Computed values

DFT-PBE run on Cu4InGa3O8 [P-3m1], +3% biaxial strain in the (0001) plane, other dimensions held finished: energy relative to the unstrained cell = 16.13 meV/atom, mean in-plane stress, positive in tension = 6.998 GPa
WC run on paraelectric LiNbO3 finished: volume = 10.7 Å³/atom; vs observed: volume 10.29 Å³/atom (diffraction)
GLLB-SC run on ordered Ga0.5Al0.5N [P3m1, No. 156], +1.6% biaxial strain in the (0001) plane finished: theoretical smallest direct gap = 4.250 eV
MACE-MPA-0 (machine-learned potential) run on Ti4CoNi3Si4 (titanium cobalt nickel silicide) [Pm, No. 6], -2% biaxial strain in the (001) plane finished: energy relative to the unstrained cell = 8.980 meV/atom, mean in-plane stress, positive in tension = -5.596 GPa
DFT-PBE run on Au3CuSn4 intermetallic [P2/m, No. 10] finished: lattice constant a = 5.510 Å, lattice constant b = 4.361 Å, lattice constant c = 7.570 Å, density = 10.31 g/cm³, mean distance to the nearest neighbour = 2.775 Å, β of the conventional cell = 90.36 °
DFT-PBEsol run on Ni2Ge [P63/mmc], on the lattice of Pt2Ge finished: mean distance to the nearest neighbour = 2.564 Å, mean distance from the Ni site to its first shell of neighbours = 2.791 Å
PET-OMat-S (machine-learned potential) run on ordered W0.5Mo0.5Se2, 2D sheet finished: mean in-plane Young's modulus of the sheet = 97.23 N/m
HSE06@PBE run on CaCO3 [Pnma, No. 62] finished: theoretical band gap = 7.01 eV
DFT (LDA) run on ordered Sn0.125Ge0.125Si0.75 [R3m, No. 160] finished: volume = 21.5 Å³/atom
vdW-DF-cx run on CdSnO2 (cadmium tin oxide) [P4mm, No. 99] finished: theoretical band gap = 0.67 eV
DFT-PBE run on Pb2SnTiO6 [Pmm2] finished: hole mass (harmonic mean over directions) = 0.572 m_e
PET-OMat-S (machine-learned potential) run on cubic perovskite CsCaBr3 [Pm-3m] finished: volume = 38.4 Å³/atom